Computed values

Formula & Space group & Theory & Volume [Å^3/atom] & observed \\
\hline
calcium orthostannate & Pbam, orthorhombic & r2SCAN & 13.1 & volume 13.02 Å³/atom (diffraction) \\
USi & Pnma & PBEsol & 18.4 & - \\
Mo6SbAs & Pm-3 & SG4 & 15.5 & - \\
calcium ruthenium trioxide & P6$_{3}$22, hexagonal & r2SCAN & 13.3 & CaRuO3 (Pnma): volume 11.29 Å³/atom (diffraction) \\
Cs2Li2SeS & P-1 & HSE06 & 37.4 & - \\
BiSF & P6$_{3}$mc, hexagonal & PBEsol & 21.2 & - \\
Ag2CdGeSTe3 & Cm & PBEsol & 28.7 & - \\
TiNbZn$_{6}$ & P4/mmm, tetragonal & r2SCAN & 14.7 & - \\
CaSc$_{2}$Zn$_{9}$ & C2/m, monoclinic & MACE-MPA-0 (machine-learned potential) & 17.1 & - \\
SrBaCaNSb & Pmmm, orthorhombic & PBEsol & 27.4 & - \\
Sc$_{2}$Mn$_{3}$Ge & P6$_{3}$/mmc, hexagonal & MACE-MPA-0 (machine-learned potential) & 14.8 & - \\
Ti2Nb4Mo8AlAg & C2/m & HSE06 & 16.0 & - \\